DFT results

We ran r²SCAN+rVV10 on monoclinic HgRb₂TeSe (P2₁/m) and found that its electrons per atom (filled shells, Te 5p) is 5.0, its band centre from the valence band top (filled shells, Te 5p) is -1.68 eV, its electrons per atom (filled shells, Se 4p) is 5.2 and its band centre from the valence band top (filled shells, Se 4p) is -1.13 eV.

We ran r²SCAN+rVV10 on C5H6IN3O2 (P212121) and found that its volume is 11.9 Å³/atom. Experiment gives C5H6IN3O2 (P212121) a volume of 12.28 Å³/atom (173 K, diffraction).

When monoclinic Tc₂TlLiO₈ (C2/m) is calculated with r²SCAN, the energy above hull is 10 meV/atom, the cohesive energy is 4.86 eV/atom, the density is 4.44 g/cm³ and the formation energy with spin-orbit coupling is -1.602 eV/atom.

We ran r²SCAN on orthorhombic Zn₂Ca₃ (Immm) and found that its electrons per atom (filled shells, Zn 3d) is 10 and its band centre from the Fermi level (filled shells, Zn 3d) is -7.16 eV.

We ran r²SCAN+rVV10 on cubic ScNaRb₂At₆ (Fm-3m) and found that its mean electron mass is 2.60 m_e.

When orthorhombic Zr₅Ge₂As₂ (Cmce) is calculated with r²SCAN, the energy of formation is -1.10 eV/atom.

When orthorhombic ordered Ba₀.₅Ca₀.₅Al₂O₄ (Imm2) is calculated with r²SCAN, the mean electron mass is 0.43 m_e.

When Ca4Zn (P-421c) is calculated with r²SCAN, the states at the Fermi level per eV per atom of its element (Ca 3d) is 0.63 and the states at the Fermi level per eV per atom of its element (Zn 3d) is 0.005.

We ran r²SCAN on cubic SnRhCoMg (F-43m) and found that its shear modulus is 70.8 GPa, its Young's modulus is 180 GPa, its Poisson ratio is 0.27, its density is 8.37 g/cm³, its hydrostatic bulk modulus is 134 GPa and its universal anisotropy index is 0.66.

We ran r²SCAN on monoclinic Al₁₁CoLa (C2/m) and found that its states at the Fermi level is 0.41 per eV per atom.

We ran r²SCAN on tetragonal CoZrSc₂ (P4/mmm) and found that its quadrupole coupling size (Zr) is 0.524 MHz, its highest NQR line (Zr) is 0.157 MHz, its field gradient Vzz (Co) is 0.20 ×10²¹ V/m², its field gradient's asymmetry (Co) is 0.00, its quadrupole coupling size (Co) is 2.03 MHz and its highest NQR line (Co) is 0.434 MHz.

We ran r²SCAN on K3NpO4 (P2/c) and found that its electron density of states mass is 13 m_e, its effective density of conduction states at 300 K is 1.2e+21 per cm³, its distance to the next conduction band of its spin is 0.00 eV, its distance to the conduction bottom of the other spin is 0.49 eV, its hole mass is 22 m_e and its hole density of states mass is 13 m_e.